Simulation summary

At the MACE-MPA-0 (machine-learned potential) level, RuPt4Ni3 (I4/mmm) (remark: without LO-TO splitting) shows a highest zone-center phonon frequency of 215 cm⁻¹.
According to hybrid DFT (HSE06), PtNi3S6 (#155) has a calculated band gap of 0.0 eV.
According to PET-MAD-S 1.6 (machine-learned potential), La6CuPdAl6Si4 (#189) has an elastic constant C44 of 55.93 GPa, a Poisson's ratio (Hill average) of 0.322, a longitudinal speed of sound in a polycrystal of 4.396 km/s, a transverse speed of sound in a polycrystal of 2.251 km/s and an elastic Debye temperature of 266.7 K.
At the SevenNet-l3i5 (machine-learned potential) level, La6TaO12 (#148) (remark: without LO-TO splitting) shows a highest zone-center phonon frequency of 673 cm⁻¹.
At the rVV10 level, Ge5H10N2Te2 (#15) (at 6 GPa) shows a hole mass (harmonic mean over directions) of 0.884 m_e.
According to DFT (LDA), ordered In0.5Ga0.5Sb (#166) has a volume of 25 Å³ per atom.
At the SevenNet-0 (machine-learned potential) level, ZrPdAgTl (#216) shows a volume of 19 Å³ per atom.
According to r²SCAN0, Ba2CaTe3 (#164) has a calculated band gap of 3.1 eV.
According to hybrid DFT (HSE06), Pb2HgSnSe2S2 (#6) (remark: doubtful: it includes the strain energy of another functional's geometry) has a formation energy of -0.4 eV per atom.
According to r²SCAN+D3(BJ), C14H4S12 (#2) (at 2 GPa) (remark: without LO-TO splitting) has a highest zone-center phonon frequency of 3183 cm⁻¹.
According to AM05, Cu (Fm-3m) has a density of states within about 0.2 eV of the Fermi level of 0.298 states/eV per atom, a mean Fermi velocity of 10.84 10⁵ m/s, a shear modulus (Hill average) of 63.96 GPa, a Young's modulus (Hill average) of 171.2 GPa, an elastic constant C11 of 219.1 GPa and an elastic constant C12 of 154.5 GPa. Experimentally, it has a shear modulus of 48.3 GPa (293 K, isotropic aggregate), a Young's modulus of 130 GPa (soft), a C11 of 170 GPa (fcc) and a C12 of 121 GPa (single crystal, 300 K).
According to SOGGA, ZnV2O6 (C2) has a median energy of the optical transitions of 5.419 eV.
At the LAK level, sodium nickel fluoride (NaNiF3) (#221) shows a largest spin moment on one atom of 1.715 μB. Measurements on NaNiF3 (orthorhombic, Pnma) find an ordered moment of 2 μB (for Ni, 4.2 K).
According to PBEsol+SOC, MnCdAl2 (#139) (on the lattice of MnGaAl2) has a density of states within about 0.2 eV of the Fermi level of 0.276 states/eV per atom, a largest spin moment on one atom of 1.220 μB and a largest orbital moment on one atom, in size of 0.030 μB.
At the WC level, magnesium orthogermanate (Mg2GeO4) (#227) (at 5 GPa) shows a volume of 10 Å³ per atom. Measurements on Mg2GeO4 (Fd-3m) at ambient pressure find a volume of 10.01 Å³/atom (diffraction).
At the DFT-PBEsol level, Co4Sn (R-3m) shows a net magnetic moment of 1.2 μB per atom.
At the DFT (r2SCAN) level, BaPbTiNbO6 (I4/mmm) (at 1.5 GPa) shows a change in volume of -0.794 %.
According to DFT-PBEsol, TiCo4Pt3 (#139) (at 9 GPa) (remark: doubtful: two programs disagree under PBEsol) has a density of states within about 0.2 eV of the Fermi level of 0.958 states/eV per atom and a largest spin moment on one atom of 1.208 μB.
According to DFT (LDA), CdMnTe2 (#160) (remark: not the ground state) has a formation energy of -0.1 eV per atom.
At the optPBE-vdW level, C20H8N2S4 (P21) (at 6 GPa) shows a hole mass (harmonic mean over directions) of 1.363 m_e.
According to DFT-PBEsol, CaAuCd3 (#107) (remark: without LO-TO splitting) has a highest zone-center phonon frequency of 161 cm⁻¹.
According to DFT (r2SCAN), Be2CdZnSe4 (#121) has a volume of 21 Å³ per atom.
At the DFT (LDA) level, Mo3NbSe8 (#187) (remark: doubtful: it includes the strain energy of another functional's geometry) shows a formation energy of -0.8 eV per atom.
At the hybrid DFT (HSE06) level, LaAgZn2 (#225) shows a calculated band gap of 0.0 eV.